Computed values

According to r2SCAN+SOC, La$_2$Ag$_3$Cu (space group Cm) has a density of states within about 0.2 eV of the Fermi level of 0.738 states/eV per atom.
According to HSE06, rhombohedral bismuth iron oxide (biaxially strained by +2% in the (10-10) plane, cell otherwise fixed) has a computed band gap of 3.6 eV.
At the r2SCAN level, Sr$_2$LaCu (space group P4mm) shows a phonon-limited resistivity at 300 K of 123 μΩ cm.
At the PBEsol level, Li$_5$YO$_4$ (space group C2/m) shows a computed smallest direct gap of 1.764 eV.
At the AM05 level, Ni$_4$Mn$_3$Cu (space group Fmm2) (remark: doubtful: it includes the strain energy of another functional's geometry) shows an energy of mixing from NiCu and NiMn in the Pmmn structure of 150.2 meV/atom.
According to rVV10, Zn$_3$NCl$_2$I (space group Pm) has a formation energy of -0.7 eV/atom.
At the r2SCAN0 level, Rb$_2$HfCl$_4$Br$_2$ (space group I4/mmm) shows a volume of 31 Å³/atom.
According to LDA, Si$_4$GeSn$_3$ (space group P2) (uniaxially strained by -1.2% along [001]) has a density of states within about 0.2 eV of the Fermi level of 0.033 states/eV per atom.
According to MACE-MPA-0+D3(BJ) (machine-learned potential), Be$_2$SeTe (space group I-42d) has an elastic constant C44 of 54.99 GPa, a Poisson's ratio (Hill average) of 0.266, a longitudinal speed of sound in a polycrystal of 5.368 km/s, a transverse speed of sound in a polycrystal of 3.031 km/s and an elastic Debye temperature of 372.8 K.
At the HSE06 level, Ca$_2$Au$_2$AsP (space group P3m1) (remark: doubtful) shows a volume of 22 Å³/atom.
According to PBEsol, A-type Y2O3 (space group P-3m1) has a computed band gap of 4.1 eV. When Y2O3 (Ia-3) is measured, the band gap is 5.6 eV (approximate value).
At the PBEsol level, CaAg$_2$Te$_2$ (space group P-3m1) shows an elastic constant C13 of 36.68 GPa, an elastic constant C33 of 75.03 GPa, an elastic constant C44 of 11.33 GPa, a Poisson's ratio (Hill average) of 0.365, a longitudinal speed of sound in a polycrystal of 3.316 km/s and a transverse speed of sound in a polycrystal of 1.528 km/s.
At the r2SCAN+SOC level, BaMgCu$_2$Si$_2$ (space group P-3m1) shows a density of states within about 0.2 eV of the Fermi level of 0.459 states/eV per atom.
At the DD-RSH-CAM level, NaCaLaF6 (space group P3) (-2% biaxial strain in the (0001) plane) shows a computed smallest direct gap of 13.67 eV.
According to r2SCAN, LaRu2GeP (space group I4mm) (-1% biaxial strain in the (001) plane) has a volume of 18 Å³/atom.
According to r2SCAN, In$_4$Al$_2$NAs$_5$ (space group Pm) has a volume of 24 Å³/atom.
At the PBEsol level, HfGeO4 (space group Cmmm) (+2% biaxial strain in the (001) plane) shows a volume of 11 Å³/atom. Experimentally, unstrained HfGeO4 (I41/a) has a volume of 10.34 Å³/atom (diffraction).
According to AM05, CdZn$_3$Se$_4$ (space group Amm2) has a volume of 25 Å³/atom.
According to PBEsol, Co$_2$NiGa (space group F-43m) (remark: without LO-TO splitting) has a highest zone-center phonon frequency of 260 cm-1.
At the revTPSS level, SrThBr$_6$ (space group R-3) (remark: doubtful: it includes the strain energy of another functional's geometry) shows a formation energy of -2.0 eV/atom.
According to HSE06, Ga5P4Sb (space group R3m) has a computed smallest direct gap of 0.637 eV.
According to AM05, In$_2$Ga$_3$P$_3$Te$_3$ (space group Pmm2) has a computed band gap of 0.0 eV.
According to PBEsol, K$_3$Al$_2$GaSb$_3$H$_3$ (space group Cm) has a bulk modulus of 27 GPa.
At the PET-MAD-S 1.6 (machine-learned potential) level, Ba$_2$Zn$_4$AlGaCd$_2$ (space group Amm2) shows a volume of 24 Å³/atom.